{"formula": "orthorhombic intermetallic Ag5CuIn2", "sg": "Pmm2, #25", "case": "+2% uniaxial strain along [010]", "xc": "PBE", "volume [Å³ per atom]": 18}
{"formula": "Hg3SeTe2", "sg": "P3m1", "xc": "PET-OMAD-S (machine-learned potential)", "volume [Å³ per atom]": 33}
{"formula": "CuS", "sg": "P63mc", "observed": "CuS (P63/mmc): volume = 17.04 Å³/atom (diffraction)", "xc": "PET-MAD-S 1.6 (machine-learned potential)", "volume [Å³ per atom]": 17}
{"formula": "RbCuF3", "sg": "Pm-3m", "xc": "LAK", "volume [Å³ per atom]": 14}
{"formula": "orthorhombic Ba2SrHfTi2O9", "sg": "Cmmm, #65", "case": "+1% biaxial strain in the (001) plane", "xc": "r²SCAN", "volume [Å³ per atom]": 13}
{"formula": "hexagonal Cr3C2N", "sg": "P-62m, #189", "case": "+0.8% biaxial strain in the (0001) plane", "xc": "AM05", "remark": "doubtful", "volume [Å³ per atom]": 8}
{"formula": "orthorhombic NiSi (nickel monosilicide)", "sg": "Pmmn, #59", "case": "at 4 GPa", "observed": "NiSi (Pnma) at ambient pressure: volume = 12.10 Å³/atom (diffraction)", "xc": "GFN1-xTB (tight binding)", "remark": "doubtful: it relaxed to a cell whose proportions differ from the given one's by over 8%", "volume [Å³ per atom]": 13}
{"formula": "tetragonal yttrium nickel silicide YNi2Si2", "sg": "I4/mmm, #139", "observed": "volume = 14.97 Å³/atom (diffraction)", "xc": "PET-OMat-S (machine-learned potential)", "volume [Å³ per atom]": 15}
{"formula": "orthorhombic platinum nickel silicide PtNi3Si4", "sg": "Pmc21, #26", "xc": "GFN1-xTB (tight binding)", "remark": "doubtful: it relaxed to a cell whose proportions differ from the given one's by over 8%", "volume [Å³ per atom]": 15}
{"formula": "cubic BiAlO3", "case": "started as Pm-3m", "xc": "WC", "volume [Å³ per atom]": 11}
{"formula": "tetragonal WGeSi", "sg": "I4mm, #107", "xc": "PBE", "volume [Å³ per atom]": 15}
{"formula": "trigonal yttrium manganese antimonide YMn2Sb2", "sg": "P-3m1, #164", "xc": "PET-OMat-S (machine-learned potential)", "volume [Å³ per atom]": 24}
{"formula": "tetragonal TiOF2 (titanium oxyfluoride)", "sg": "P4/mmm, #123", "case": "at 4.5 GPa", "xc": "PBE", "volume [Å³ per atom]": 14}
{"formula": "hexagonal TiAs (titanium arsenide)", "sg": "P63/mmc, #194", "xc": "PBEsol", "volume [Å³ per atom]": 17}
{"formula": "orthorhombic ordered Cs0.5Na0.5Cl", "sg": "Cmcm, #63", "xc": "PET-OMat-S (machine-learned potential)", "volume [Å³ per atom]": 32}
{"formula": "orthorhombic Ti2V2Si3Ge", "sg": "Pmmm, #47", "xc": "PET-OMat-S (machine-learned potential)", "volume [Å³ per atom]": 14}